- Ta2W2C3N (space group Fmm2): WC formation energy from the elements -0.59 eV per atom
- Sn4Ge2HfSiO16 (space group Fmmm): MACE-MPA-0 (machine-learned potential) formation energy from the elements -2.08 eV per atom
- In3AuSn (space group Cm): PBEsol formation energy from the elements -0.07 eV per atom
- SnSi5Ge6 (space group Pm): PBEsol formation energy from the elements 0.04 eV per atom
- orthorhombic SrZrO3 (space group Pnma): WC (remark: doubtful: it includes the strain energy of another functional's geometry) formation energy from the elements -3.38 eV per atom; vs experiment: formation enthalpy -3.6634 eV/atom (298 K)
- HfSiO4 (space group P21): PBEsol formation energy from the elements -3.01 eV per atom; vs experiment: HfSiO4 (I41/amd): formation enthalpy -2050 kJ/mol (powder, 298 K, drop solution calorimetry)
- K2PbP3 (space group R-3m): r2SCAN formation energy from the elements 0.00 eV per atom
- NiCdSb4 (space group P21/c): SevenNet-l3i5 (machine-learned potential) formation energy from the elements -0.07 eV per atom
- Sc2InN3 (space group P21/m): LDA formation energy from the elements -1.76 eV per atom
- NaCu4S4 (space group P-3m1): PBE formation energy from the elements -0.38 eV per atom
- Na3SbS4 (space group I-43m): PET-OMat-S (machine-learned potential) formation energy from the elements -0.77 eV per atom
- CeLaTe6 (space group Amm2), sheet, 1 layer: PBE+D3 (remark: doubtful: it includes the strain energy of another functional's geometry) formation energy from the elements -0.95 eV per atom
- TiMo3C3N (space group P3m1): PBEsol formation energy from the elements -0.29 eV per atom
- CrSiTe3, sheet: SevenNet-l3i5 (machine-learned potential) formation energy from the elements -0.21 eV per atom
- W2MoSi6 (space group C222): PBE formation energy from the elements -0.34 eV per atom
- TiSnTaS6 (space group R3): LDA (remark: doubtful: it includes the strain energy of another functional's geometry) formation energy from the elements -1.00 eV per atom